{"compound": "BaZnAsH", "space_group": "P4/nmm, tetragonal", "method": "r2SCAN", "volume [Å³/atom]": 21.3}
{"compound": "β-MoB₂", "space_group": "R-3m, rhombohedral", "method": "PBEsol", "volume [Å³/atom]": 9.0, "lab value": "MoB2 (P6/mmm): volume = 8.27 Å³/atom (diffraction)"}